* GaIn3PAs3 (R3m), +1.5% axial strain in the [11-20] direction: PW91 atomic volume 27.9 Å3/atom
* GeSn7 (P-43m), +1.6% axial strain in the [110] direction: DFT-r2SCAN atomic volume 33.9 Å3/atom
* Co3Rh3Ti2 (P-4m2), +1.5% isotropic strain within the (001) plane: DFT-PBE lattice parameter a 3.774 Å, length of lattice vector c 7.356 Å, density 9.212 g/cm³, mean distance to the closest neighbouring atom 2.609 Å, smallest first-neighbour distance of titanium 2.588 Å, largest Ti–ligand distance in the first coordination shell 2.683 Å
* zinc oxide (ZnO), +1.5% axial strain in the [11-20] direction: DFT-PBE theoretical bandgap energy 0.70 eV; vs observed: unstrained ZnO (hexagonal, P63mc): band gap 3.3 eV
* VSc4N5 (R-3m), +6.75% [11-20]/[0001] shear strain: MACE-MPA-0 (machine-learned potential) elastic strain energy 22.35 meV atom⁻¹, shear stress τ 9.983 GPa
* α-sodium disulfide, +1% isotropic strain within the (0001) plane: PET-OMAD-S+D3(BJ) (machine-learned potential) atomic volume 21.1 Å3/atom; vs observed: unstrained NaS (R-3m): volume 26.23 Å³/atom (diffraction)
* Sn2Co3Mn3 (Amm2), -1% isotropic strain within the (001) plane: DFT-PBEsol magnetic moment 1.35 Bohr magnetons per atom
* NiTiSi4 (P4/mmm), cell parameters taken from CoNiSi4: DFT-PBE theoretical bandgap energy 0.00 eV
* AgCuPdSn (Pm): WC average DOS within approximately ±0.2 eV of the Fermi level 0.355 states/eV per atom
* AlSb (Cmcm), -3% uniaxial strain along [010]: DFT-PBEsol lattice parameter a 5.613 Å, b 6.124 Å, length of lattice vector c 5.271 Å, density 5.453 g/cm³, mean distance to the closest neighbouring atom 2.788 Å, smallest first-neighbour distance of antimony 2.788 Å; vs observed: unstrained AlSb (F-43m): density 4.26 g/cm³ (300 K)
* Al2AsSb (R3m): SevenNet-l3i5 (machine-learned potential) (remark: without LO-TO splitting) maximum zone-center phonon frequency (no LO-TO splitting) 327 cm^-1
* rock-salt SnTe (Fm-3m): DFT-PBE bulk modulus K 41 GPa; vs observed: bulk modulus 42 GPa (rock-salt)
* VFeCa4O8 (Cmmm): PBE+U lattice parameter a 5.392 Å, b 11.97 Å, length of lattice vector c 5.399 Å
* Sn2SSe2Te (P3m1), at a pressure of 6 GPa: PBE+D3(BJ) atomic volume 22.9 Å3/atom
* SnGeTe4, sheet: DFT (LDA) average DOS within approximately ±0.2 eV of the Fermi level 0.659 states/eV per atom
* CoFe3B2 (Fmm2), +1.6% isotropic strain within the (010) plane: PET-OMat-S (machine-learned potential) elastic strain energy 5.953 meV atom⁻¹, mean biaxial stress (tension positive) 6.519 GPa